First-principles data

ordered SnS1.75Se0.25 in Pm | PBE+D3(BJ) | V/N 23 Å³ per atom
half-Heusler ScNiSb in F-43m | DFT-LDA | V/N 18 Å³ per atom
TlCl in Pm-3m | GGA-PBEsol | V/N 27 Å³ per atom; vs observed: volume 29.68 Å³/atom (diffraction)
Li6NAs in P-6m2 | GGA-PBEsol | V/N 12 Å³ per atom
Mg3As2 in Pn-3m, +0.8% (001) biaxial strain | SCAN | V/N 23 Å³ per atom; vs observed: unstrained Mg3As2 (Pn-3m): volume 22.70 Å³/atom (diffraction)
Tm2CoIn8 in P4/mmm | GGA-PBE | V/N 23 Å³ per atom
TaNbC in P3m1, P3m1 order with 50% unlike pairs | GGA-PBEsol | V/N 14 Å³ per atom
ordered Ge0.875Si0.125 in P3m1 | GFN1-xTB (tight binding) | V/N 24 Å³ per atom
TiHfN in Cmmm | optB88-vdW | V/N 14 Å³ per atom
CdPbO2 in P4mm, at 1 GPa | rev-vdW-DF2 | V/N 17 Å³ per atom
Cd3SeTe2 in P3m1 | PET-OMat-S (machine-learned potential) | V/N 34 Å³ per atom
Li2TiSiO5 in P4/nmm, -0.75% biaxial strain in the (001) plane | GGA-PBEsol | V/N 10 Å³ per atom
SnTiS4 in I-4m2 | vdW-DF-C09 | V/N 24 Å³ per atom
Mg6S3SeTe2 in P3m1 | GGA-PBE | V/N 27 Å³ per atom
SrCo2As2 in I4/mmm | GGA-PBEsol | V/N 18 Å³ per atom
Hf4TiCN4 in R3m | MACE-MPA-0 (machine-learned potential) | V/N 11 Å³ per atom
Cu3Ru in P4/mmm | PET-OMat-S (machine-learned potential) | V/N 12 Å³ per atom
double perovskite BiNaCs2Br6 | r²SCAN | V/N 38 Å³ per atom
NbBiTe4 in P2_1/m, P = 2 GPa | r2SCAN+D3(BJ) | V/N 29 Å³ per atom
Li3As in Fm-3m | GGA-PBE | V/N 14 Å³ per atom; vs observed: Li3As (P63/mmc): volume 16.27 Å³/atom (diffraction)
MnCuNa2F6 in P4mm | PBE+U | V/N 14 Å³ per atom
ZrMoN2 in R-3m, +4.5% uniaxial strain along [1-100] | GGA-PBE | V/N 11 Å³ per atom
Co3Ti3Ge2Si in P-6 | PET-OMat-S (machine-learned potential) | V/N 14 Å³ per atom
CuCoO4 in Amm2 | rev-vdW-DF2 | V/N 9 Å³ per atom